cubic diamond (C), (111) in-plane biaxial strain of +0.75% by PBE → lattice constant a 3.590 Å, density 3.447 g/cm³, mean distance to the nearest neighbour 1.547 Å, shortest distance from C to its first shell of neighbours 1.547 Å, longest distance from C to its first shell of neighbours 1.557 Å, strain normal to the (111) plane -0.075 %; vs lab value: C (diamond, Fd-3m): a = 3.567 Å (298 K, recovered after high-pressure laser heating, powder XRD); unstrained C (diamond, Fd-3m): density = 3.52 g/cm³ (natural)
Ge2SiN4 in Cc, +2.25% [010]/[001] shear strain by r2SCAN → energy relative to the unstrained cell 1.859 meV/atom, shear stress 2.447 GPa
CaMg2Bi2 in P-3m1, -1.5% uniaxial deformation along [0001] by r2SCAN+D3(BJ) → hole mass (harmonic mean over directions) 0.147 m_e, energy relative to the unstrained cell 1.310 meV/atom, uniaxial stress, positive in tension -0.945 GPa; vs lab value: unstrained CaMg2Bi2 (P-3m1): hole mass = 0.46 m_e (single crystal, density-of-states mass from room-temperature Seebeck and Hall data)
InB3N4 in C2/m, lattice fixed to that of GaB3N4 by LDA → calculated band gap 0.00 eV
SbTaBi2I2 in P-6m2 by PBE+D3(BJ) → volume 28.5 Å³/atom
Co3InPbS2 in R-3m, (0001) in-plane biaxial strain of -1.5% by PET-OMat-S (machine-learned potential) → volume 16.1 Å³/atom
Ti2PtCu in P4/mmm by RPBE → formation energy -0.45 eV/atom
Ga2SeS in P63mc, -1% biaxial strain in the (0001) plane by r2SCAN+D3(BJ) → volume 22.6 Å³/atom
ordered SnS0.5Se0.5, freestanding sheet, lattice fixed to that of Ge2SSe by PBE0@PBE → electron affinity 2.64 eV
IrRh2 in P-3m1 by optB88-vdW → density of states within about 0.2 eV of the Fermi level 1.249 states/eV per atom
LaSb3O9 in C2221 by r2SCAN → mean electron effective mass 0.53 m_e
AuCu3-type YIn3 in Pm-3m by r2SCAN (remark: without LO-TO splitting) → highest zone-center phonon frequency 164 cm-1
MgCdZn2O4 in Cm by PBE → volume 13.4 Å³/atom
ZB InP by PBE0 → calculated smallest direct gap 2.006 eV; vs lab value: band gap = 1.3 eV (300 K)
ordered CdSe0.5Te0.5 in P3m1, (0001) in-plane biaxial strain of +1.5% by PBE0@PBE → calculated band gap 1.55 eV
MoAu7 in Im-3m by revPBE → volume 18.5 Å³/atom
ZrCl in P63mc by r2SCAN (remark: doubtful: it includes the strain energy of another functional's geometry) → formation energy -1.02 eV/atom; vs lab value: ZrCl (R-3m): formation enthalpy = -63 kcal/mol (single crystal, 298.15 K)
Nb2TiWO8 in Cm, -0.75% uniaxial deformation along [001] by r2SCAN → volume 12.6 Å³/atom
Pd2LiBi in Fm-3m by PBE → bulk modulus 79 GPa
ScGaO3 in R3c, -1% uniaxial deformation along [0001] by PBEsol → mean electron effective mass 0.49 m_e
CrNiAs2Se6 in C2, under 2 GPa by PBE → density of states within about 0.2 eV of the Fermi level 0.283 states/eV per atom, spin polarisation near the Fermi level -5.20 %, largest spin moment on one atom 2.409 μB
PtNi3Al4 in Pm by PET-OMat-S (machine-learned potential) → formation energy -0.67 eV/atom
Mg2Zn3O5 in Imm2 by HSE06 → calculated smallest direct gap 3.142 eV; vs lab value: Zn0.6Mg0.4O (alloy, wurtzite, P63mc): optical gap = 4.35 eV (film, 298 K, direct-gap plot, excitonic edge, barrier layer, optical transmittance)
Ta2Nb5C7 in C2/m, C2/m order with 48% unlike pairs by PBEsol → volume 11.0 Å³/atom
TiCl2 in Fm-3m by r2SCAN → largest spin moment on one atom 1.676 μB
ZrSnS4, sheet, +3% uniaxial strain in its plane, at right angles to a shortest lattice vector by PBEsol → energy relative to the unstrained cell 5.655 meV/atom, uniaxial stress, positive in tension 1.586 N/m
Cs2ZnBr4 in Pnma by PBE → hole mass (harmonic mean over directions) 1.186 m_e
ReTcO6 in P4/mmm by optB88-vdW → volume 13.5 Å³/atom
CaCd5O6 in P-62m by PBEsol+D3(BJ) (remark: doubtful: it includes the strain energy of another functional's geometry) → formation energy -1.37 eV/atom
CsAgO in I4/mmm, (001) in-plane biaxial strain of -2% by PBE (remark: without LO-TO splitting) → highest zone-center phonon frequency 475 cm-1
Hf2S2SeTe in P3m1 by LDA → formation energy -1.19 eV/atom
SnSiO4 in Cmmm, +3% biaxial strain in the (010) plane by rigid-ion Morse (force field) → energy relative to the unstrained cell 35.90 meV/atom, mean in-plane stress, positive in tension 17.85 GPa